formula; space group; case; theory; result; lab value
C2 Ge1 Si1; Pmc2₁, #26; -; r²SCAN; E_f 0.04 eV atom⁻¹; -
LiMgPtSn; F-43m; -; r²SCAN; V/N 16.7 Å³/atom; volume = 16.36 Å³/atom (diffraction)
Bi1 Na1 O8 W2; P-1, #2; -; r²SCAN; "modulus of rigidity (G) 30 GPa; elastic modulus 77 GPa"; -
C3 Sc2 Ta1; Immm, #71; -; Meep, on r2SCAN; "contrast of the reticle's dense line/space pattern 97.0 %; mask's best-focus shift between two pitches 5.4 nm"; -
Ag2 Ga1 Rb3 S4; Pna2₁, #33; -; r2SCAN+rVV10; "density ρ 3.77 g cm⁻³; formation energy with respect to competing phases 29 meV atom⁻¹; atomization energy per atom 3.37 eV atom⁻¹"; -
N1 Nb2 O3; Imm2, #44; -; r²SCAN; E_f -2.31 eV atom⁻¹; -
Co3 Fe1 O4; Pm-3m, #221; -; r²SCAN; "largest atomic magnetic moment 3.52 μ_B; spontaneous magnetization 0.00 T"; -
YGe3; Cmcm; -; r2SCAN, from the optical spectrum; Drude plasma frequency 5.26 eV; -
B1 Be1 C1 N3; P1, #1; -; rev-vdW-DF2; V/N 9.0 Å³/atom; -
Cu1 Ge1 Ir3 Na1 Sb2 Sn1 Ta3; R3m, #160; -; r²SCAN; V/N 20.6 Å³/atom; -
Bi1 Li1 S2; R-3m, #166; -; r²SCAN; "density ρ 5.40 g cm⁻³; formation energy with respect to competing phases -5 meV atom⁻¹; atomization energy per atom 3.29 eV atom⁻¹"; -
MgAl3GeN5; P21; (100) surface; GGA-PBEsol; surface energy γ 2.05 J m⁻²; -
Mo1 O4 Rb3; Pnma, #62; -; r2SCAN+U; V/N 20.9 Å³/atom; -
half-Heusler ScPtSn; -; -; r²SCAN; net magnetic moment μ 0.00 μB per atom; -
O12 Sc4 Ti3; P-1, #2; -; r²SCAN; E_f -3.60 eV atom⁻¹; -
Mg4 N9 Ti5; C2/m, #12; -; r²SCAN; "modulus of rigidity (G) 179 GPa; elastic modulus 426 GPa"; -
O7 Sc7 Y1; F-43m, #216; -; r²SCAN; "density ρ 4.68 g cm⁻³; formation energy with respect to competing phases 106 meV atom⁻¹; atomization energy per atom 6.38 eV atom⁻¹; DOS(E_F) 0.57 per eV per atom"; -
Ba2 Cs1 F1 O4 Si1; I4/mcm, #140; -; r²SCAN; "clamped-ion dielectric permittivity ε(∞) 3.15; lowest optical phonon frequency ω_opt(Γ) 49 cm⁻¹; highest phonon frequency at Γ with the non-analytical term correction 936 cm⁻¹"; -
Au1 K1; P6₃/mmc, #194; -; r2SCAN+rVV10; calculated band gap 0.00 eV; -
Ca1 Cu2 Ga8; I4/mmm, #139; (116)-oriented surface; r²SCAN; E_vac − E_F 4.36 eV; -
Sb2 Zn1; P4₁2₁2, #92; -; r2SCAN+rVV10; B_0 47 GPa; -
Fe1 S1 Se1; P2₁3, #198; (100)-oriented surface, without spin polarization; r2SCAN+rVV10; surface energy γ 1.31 J m⁻²; -
Mg3 P8 Te3; P2₁/m, #11; -; r2SCAN+rVV10; net magnetic moment μ 0.00 μB per atom; -
Cs6 H6 Si43; R32, #155; -; r²SCAN; B_0 59 GPa; -
Cs2 O1 Te2; Cc, #9; (010)-oriented surface; r2SCAN+rVV10; surface energy γ 0.22 J m⁻²; -
As1 Sb1 Se3; P3m1, #156; -; r2SCAN+rVV10; "modulus of rigidity (G) 18 GPa; elastic modulus 46 GPa"; -
Ge1 O16 Sn7; Immm, #71; -; r²SCAN; "lattice thermal conductivity along the a axis at room temperature from the Boltzmann transport equation with r2SCAN 25.29 W/m-K; κ_lat,b (300 K, BTE, r2SCAN) 24.39 W/m-K; lattice thermal conductivity along the c axis at room temperature (BTE, r2SCAN) 28.99 W/m-K; phonon mean free path at 50% cumulative lattice thermal conductivity at room temperature (BTE, r2SCAN) 73.3 nm; isotopically pure average lattice thermal conductivity at room temperature (r2SCAN, BTE) 27.26 W/m-K; relative weight of four-phonon processes in the scattering of heat-conducting phonons at room temperature (r2SCAN Boltzmann transport) 3.8 %"; -
β1-PdZn; -; spin-orbit: if heavy; r²SCAN; r2SCAN square-wire resistivity ρ (w = 8 nm, T = 300 K, any SOC correction included) 12.2 μΩ cm; -
Mg1 O12 W6; R3, #146; -; GGA-PBEsol; "density ρ 9.01 g cm⁻³; formation energy with respect to competing phases 5 meV atom⁻¹"; -
Al1 B8 Hf1 Ti2; P6/mmm, #191; -; r²SCAN; "modulus of rigidity (G) 188 GPa; elastic modulus 446 GPa"; -
Bi1 Li5 Sn2; P4/mmm, #123; -; r2SCAN+rVV10, from the optical spectrum; Drude plasma frequency 5.95 eV; -
MgZnCl4; P21/c; -; r²SCAN; "lattice thermal conductivity along the a axis at room temperature from the Boltzmann transport equation with r2SCAN 1.18 W/m-K; κ_lat,b (300 K, BTE, r2SCAN) 0.64 W/m-K; lattice thermal conductivity along the c axis at room temperature (BTE, r2SCAN) 1.12 W/m-K; phonon mean free path at 50% cumulative lattice thermal conductivity at room temperature (BTE, r2SCAN) 17.9 nm; isotopically pure average lattice thermal conductivity at room temperature (r2SCAN, BTE) 0.99 W/m-K; relative weight of four-phonon processes in the scattering of heat-conducting phonons at room temperature (r2SCAN Boltzmann transport) 15.0 %"; -